ordered Ta0.5Nb0.5Co3 (P4/mmm, No. 123), sheared by +0.75% between the [110] and [001] axes by PBE (remark: doubtful: the differences between the cells may be largely numerical noise or rounding) -> mean density of states in a window of roughly ±0.2 eV centred on EF 1.022 states/eV per atom
CsCdClI2 (Pmmm, No. 47), -0.5% (010) biaxial strain by LDA -> hole effective mass (harmonic mean over directions) 0.583 m₀
YZnGaO4 (R3m, No. 160) by PBE -> electron effective mass m* 0.34 m₀
ordered Ge1.5Si1.5N4 (C2, No. 5), +2% biaxial strain in (010), no Poisson relaxation by PBEsol -> mean NN distance 1.785 Å, smallest first-neighbour distance of nitrogen 1.752 Å, maximum first-shell bond length around nitrogen 1.893 Å
CoNi (P4/mmm, No. 123), +1.5% biaxial strain in (001), no Poisson relaxation by MACE-MPA-0 (machine-learned potential) -> strain energy per atom 6.493 meV/atom, half-trace of the in-plane stress tensor (compression negative) 6.045 GPa
La2S2Te (P-3m1, No. 164) by SevenNet-0 (machine-learned potential) -> formation energy per atom -2.06 eV per atom
TiSi (Cmmm), +4.5% biaxial strain in the (010) plane by PET-OMat-S (machine-learned potential) -> strain energy per atom 16.13 meV/atom, half-trace of the in-plane stress tensor (compression negative) 3.259 GPa
SnPtS4 (C2/m, No. 12) by PET-MAD-S 1.6+D3(BJ) (machine-learned potential) -> GH 26.73 GPa, Young's modulus (Voigt–Reuss–Hill average) 66.73 GPa, polycrystalline Poisson's ratio ν (Hill average) 0.248
dhcp palladium by r2SCAN -> mean density of states in a window of roughly ±0.2 eV centred on EF 2.145 states/eV per atom, Fermi-surface average of vF 2.372 10⁵ m/s, structural energy difference relative to the I4/mmm form -19.02 meV/atom
Sr2TiRuO6 (P4/mmm), on the lattice of Sr2HfRuO6 by LDA -> net magnetization 0.00 μB per atom
Fe5B2Sn (I4/mcm, No. 140) by PET-OMat-S (machine-learned potential) -> formation energy per atom -0.09 eV per atom
ordered InP0.4As0.6 (R3m, No. 160) by PBEsol -> average volume per atom 27.0 Å³/atom
delafossite copper indium oxide, +1% (10-10) biaxial strain by r2SCAN -> average volume per atom 13.9 Å³/atom; vs experiment: unstrained CuInO2 (R-3m): volume = 13.60 Å³/atom (diffraction)
Ba4Ta2O9 (P63/m) by HSEsol -> computed lowest direct band-gap energy E_dir 5.641 eV
In5P3As2 (I-4m2), -1% uniaxial strain along [100] by PBE -> c lattice constant 30.36 Å, ρ 4.922 g/cm³, mean NN distance 2.602 Å, smallest first-neighbour distance of phosphorus 2.587 Å, maximum first-shell bond length around phosphorus 2.596 Å, mean strain normal to the load axis 0.272 %
Au3In2 (P-3m1), +2.4% biaxial strain in the (0001) plane, other dimensions held by PBE -> mean NN distance 2.862 Å, smallest first-neighbour distance of indium 2.829 Å, maximum first-shell bond length around indium 3.511 Å
w-boron nitride, +1.5% (0001) biaxial strain by LDA -> computed lowest direct band-gap energy E_dir 7.932 eV; vs experiment: BN (hexagonal (layered), P63/mmc): smallest direct gap = 6.42 eV (film, 300 K, photocurrent excitation spectroscopy)
beta-Mg3As2 (P-3m1) by PET-MAD-S 1.6+D3(BJ) (machine-learned potential) -> average volume per atom 20.7 Å³/atom; vs experiment: Mg3As2 (Pn-3m): volume = 22.70 Å³/atom (diffraction)
GaAlAsBi (Pmm2, No. 25), [001] axis strained uniaxially by -1% by PET-OMAD-S (machine-learned potential) -> strain energy per atom 0.375 meV/atom, axial stress under uniaxial loading (tensile positive) -0.448 GPa
SbVS4 (P-6m2, No. 187) by MACE-MPA-0 (machine-learned potential) (remark: doubtful: it includes the strain energy of another functional's geometry) -> formation energy per atom -0.28 eV per atom
Ca2TeO5 (C2/c, No. 15) by HSE06@PBE -> computed lowest direct band-gap energy E_dir 4.420 eV
TaSe2, sheet, -2% uniaxial strain in its plane, at right angles to a shortest lattice vector by PET-MAD-S 1.6 (machine-learned potential) (remark: without LO-TO splitting) -> highest Γ-point phonon frequency 261 1/cm
ScYN2 (P4/mmm, No. 123) by r2SCAN (remark: doubtful; without LO-TO splitting) -> highest Γ-point phonon frequency 541 1/cm
BaSrRu2O6 (Amm2), -0.5% biaxial strain in the (010) plane by SevenNet-l3i5 (machine-learned potential) -> strain energy per atom 0.582 meV/atom, half-trace of the in-plane stress tensor (compression negative) -1.437 GPa
HfNb2C2Si (P3m1, No. 156) by PBE -> average volume per atom 13.7 Å³/atom
Mg3NiO4 (Pm-3m, No. 221) by PBEsol (remark: not the ground state; doubtful) -> net magnetization 0.05 μB per atom
ordered In0.125Ga0.875P (P3m1, No. 156), +3% biaxial strain in (0001), no Poisson relaxation by PET-OMat-S (machine-learned potential) -> strain energy per atom 20.48 meV/atom, half-trace of the in-plane stress tensor (compression negative) 4.716 GPa
lutetium orthotantalate (P-4m2, No. 115), at a pressure of 3 GPa by PBEsol -> average volume per atom 10.7 Å³/atom; vs experiment: LuTaO4 (P2/c) at ambient pressure: volume = 11.92 Å³/atom (diffraction)
double perovskite barium nickel tungstate by mBJ -> net magnetization 0.20 μB per atom
IrPt (R-3m, No. 166) by revTPSS -> average volume per atom 14.5 Å³/atom
ScIn2AlO6 (Cm, No. 8), [100] axis strained uniaxially by +1% by PBE (remark: doubtful) -> hole effective mass (harmonic mean over directions) 2.832 m₀
Mn3Ni3GeP2 (P-6, No. 174) by PBE -> computed band-gap energy 0.00 eV